Computed values

LiTaWO6 (No. 113); HSE; calculated E_g 4.5 eV
BaAgTeCl (P4/nmm); HSE; calculated E_g 2.2 eV
cubic double perovskite Ba2CaOsO6; HSE; calculated E_g 0.8 eV
YAgGe (P-62m); GGA-PBE; calculated E_g 0.0 eV
BaYAgTe3 (No. 63); HSE; calculated E_g 1.3 eV
U2TaC2 (No. 12), NM calculation; r²SCAN; calculated E_g 0.0 eV
Si2Te3I2 (C2/m); r²SCAN+D4; calculated E_g 0.6 eV
Th2AlH4 (No. 140); HSE; calculated E_g 0.0 eV
TiGe2O6 (No. 60); DD-r²SCANH with spin-orbit coupling; calculated E_g 4.8 eV
CsBaSbSe4 (No. 11); GGA-PBE; calculated E_g 1.2 eV
K2SnSe3 (No. 2); HSE; calculated E_g 2.6 eV
FePO4 (No. 7); r²SCAN+U; calculated E_g 3.2 eV
spinel MnCr2S4 (Fd-3m); HSE; calculated E_g 1.9 eV
PaO2I (C2/m); HSE; calculated E_g 1.7 eV
Cs2BeAs2 (No. 15); HSEsol; calculated E_g 1.0 eV
defect chalcopyrite HgGa2Se4; an optimally tuned hybrid with spin-orbit coupling; calculated E_g 2.0 eV; vs experimental value: band gap 1.95 eV (single crystal, photoelectric measurements)
Sc4HgF2 (P-3m1); r²SCAN; calculated E_g 0.0 eV
CoNbTe2 (No. 53); r²SCAN; calculated E_g 0.0 eV
hieratite (K2SiF6); HSE; calculated E_g 9.6 eV; vs experimental value: optical gap 9.6 eV (powder, 7.3 K, exciton peak in synchrotron VUV luminescence excitation spectrum)
KMgAs (No. 129); HSE; calculated E_g 1.9 eV
LiTa2W2B5 (No. 63); GGA-PBE; calculated E_g 0.0 eV
Ag2Al4Te7 (No. 5); HSE; calculated E_g 2.2 eV
Ti2O2F (No. 15); r²SCAN; calculated E_g 0.0 eV
Ag2PdBr6 (No. 148); HSE; calculated E_g 1.2 eV